First-principles data

fluorite magnesium fluoride (space group Fm-3m) was studied in RPBE (remark: without LO-TO splitting), where its maximum zone-center phonon frequency (no LO-TO splitting) equals 372 1/cm. When MgF2 (P42/mnm) is measured, the highest zone-centre phonon is 515 cm⁻¹ (polarized Raman scattering at room temperature).
A15 V3Ge (space group Pm-3n) (constrained to the V3Si lattice) was studied in r2SCAN, where its mean nearest-neighbor separation equals 2.410 Å and its mean distance between the germanium site and the 12 closest atoms equals 2.617 Å.
Within PBE, monoclinic AlFeN2O8 (space group C2) is found to have a formation energy of -0.6 eV/atom.
tetragonal ordered Ta0.5Nb0.5Ru (space group P4/mmm) (ε_biax = +2.25% in the (001) plane) was studied in PBEsol+SOC, where its DOS near EF (about ±0.2 eV) equals 0.991 states/eV per atom.
Within PBE+D3(BJ), hexagonal ordered W0.75Mo0.25S2 (space group P-6m2) (sheared by +0.75% between the [1-100] and [0001] axes) (remark: doubtful) is found to have an electron band mass of 0.57 mₑ.
Within LDA, NaCl-type thallium(I) iodide (ε_biax = +0.5% in the (001) plane) is found to have a computed smallest valence-to-conduction band gap at the same k-point of 2.026 eV. When unstrained TlI (Cmcm) is measured, the band gap is 2.8 eV.
Within MACE-MPA-0 (machine-learned potential), tetragonal Ca3BN3 (space group P4/mmm) is found to have a formation energy of -1.1 eV/atom.
monoclinic Al3Ag3Ni (space group Cm) was studied in PBEsol, where its mean distance between the silver site and the 14 closest atoms equals 2.914 Å.
Within PBEsol, tetragonal ordered Hf0.2Ti0.8N (space group I4/m) (constrained to the HfZr4N5 lattice) is found to have a DOS near EF (about ±0.2 eV) of 0.554 states/eV per atom.
Within PBEsol, cubic double perovskite OsCaBa2O6 (ε_biax = +0.5% in the (111) plane) (remark: not the ground state) is found to have a unit-cell edge length a of 8.337 Å, a calculated density of 6.890 g/cc, a mean nearest-neighbor separation of 2.157 Å, a minimum distance from Ba to its nearest neighbors of 2.929 Å, a longest center-to-vertex distance in the Ba coordination polyhedron of 2.961 Å and a perpendicular strain ε⊥ along the (111) normal of -0.472 %. In experiments on unstrained OsCaBa2O6 (B-site ordered cubic double perovskite, Fm-3m), a = 8.362 Å (powder, 280 K, Rietveld refinement).
Within PBEsol, Ta2O5 (space group Cm) is found to have a volume of 13 Å³ per atom. Measurements on Ta2O5 (Pmmm) find a volume of 12.73 Å³/atom (diffraction).
cubic LaSrRbTeO6 (space group F-43m) (ε_biax = +1.6% in the (111) plane) was studied in PET-OMAD-S (machine-learned potential) (remark: doubtful: the cells may differ in a second way, such as a distortion that only some of them made, so their differences needn't come from the stated change), where its strain energy per atom equals -10.28 meV/atom and its mean biaxial stress (tension positive) equals 0.514 GPa.
rhombohedral GePb3C4 (space group R3m) was studied in optB88-vdW, where its formation energy equals 1.3 eV/atom.
monoclinic PdCoGe2 (space group P2_1) was studied in PET-OMat-S (machine-learned potential), where its VRH shear modulus G equals 32.79 GPa and its Young's modulus (Voigt–Reuss–Hill average) equals 89.17 GPa.
orthorhombic RuFeP (space group Amm2) (constrained to the FeCoP lattice) was studied in PBE, where its mean nearest-neighbor separation equals 2.181 Å and its average distance from the Ru site to the atoms in its nearest-neighbour shell equals 2.529 Å.
cubic thallium lead iodide (space group Pm-3m) was studied in PBE0, where its computed VBM–CBM gap equals 2.6 eV. Experimentally, TlPbI3 (Cmcm) has a band gap of 2.3 eV (indirect).
Within MACE-MPA-0+D3(BJ) (machine-learned potential), rhombohedral RuSc2LaO6 (space group R3) is found to have a lowest optical phonon frequency at Γ (imaginary shown as negative) of 99.22 1/cm.
ZnHg5S6 (space group Pm) was studied in PBE, where its mean distance between the zinc site and the 4 closest atoms equals 2.411 Å.
tetragonal ordered Sn0.5Ge0.25Si0.25O2 (space group I-4) was studied in PBEsol, where its formation energy equals -1.9 eV/atom.
InGa2AlO6 (space group Cm) was studied in PBE, where its minimum distance from Al to its nearest neighbors equals 1.913 Å and its longest center-to-vertex distance in the Al coordination polyhedron equals 2.092 Å.
cubic antiperovskite Ba3NAs (ε_[111] = +0.5%, uniaxial) was studied in LDA, where its strain energy per atom equals 0.145 meV/atom and its tension-positive uniaxial stress equals 0.305 GPa.
Within PBEsol, a sheet of PdTaNbS6 (+1.5% uniaxial strain along a shortest lattice vector) is found to have a computed VBM–CBM gap of 0.0 eV.
orthorhombic Ni4PtCo4Fe3 (space group Pmm2) was studied in SevenNet-0 (machine-learned potential), where its volume equals 11 Å³ per atom.
hexagonal Co6YCeB4 (space group P6/mmm) (ε_biax = +3% in the (0001) plane) was studied in PET-OMat-S (machine-learned potential), where its volume equals 11 Å³ per atom.
tetragonal In6LaLi (space group P4/mmm) was studied in MACE-MPA-0 (machine-learned potential), where its elastic constant C44 equals 20.64 GPa.
monoclinic TaW2ZrSi4 (space group Pm) was studied in SevenNet-l3i5 (machine-learned potential), where its formation energy equals -0.4 eV/atom.
A 2D sheet of MoNbSe3Te was studied in PBEsol, where its DOS near EF (about ±0.2 eV) equals 0.739 states/eV per atom.
tetragonal ordered Mg0.5Zn0.5Se (space group P4/mmm) was studied in PET-OMAD-S (machine-learned potential) (remark: without LO-TO splitting), where its maximum zone-center phonon frequency (no LO-TO splitting) equals 234 1/cm.
Within HSE06, rhombohedral AlBi2ScO6 (space group R3) (+3% biaxial strain in (0001), no Poisson relaxation) is found to have a computed VBM–CBM gap of 4.2 eV.
Within HSE06, orthorhombic Bi2ZnO6 (space group Pmn2_1) is found to have a computed VBM–CBM gap of 0.7 eV. When Bi2ZnO6 (P42/mnm) is measured, the band gap is 1.8 eV (approximate, n-type conductor).
Within PBE, Hf2ZrTiS8 (space group P2/m) (+3% uniaxial strain along [010]) is found to have a computed VBM–CBM gap of 0.4 eV.
orthorhombic Cr3WO8 (space group Cmmm) (ε_biax = -0.8% in the (001) plane) was studied in PBEsol, where its DOS near EF (about ±0.4 eV) equals 0.290 states/eV per atom, its electron spin polarization in an energy window around EF equals 69.86 %, its maximum local spin moment equals 2.494 μ_B, its strain energy per atom equals 1.803 meV/atom and its mean biaxial stress (tension positive) equals -3.280 GPa.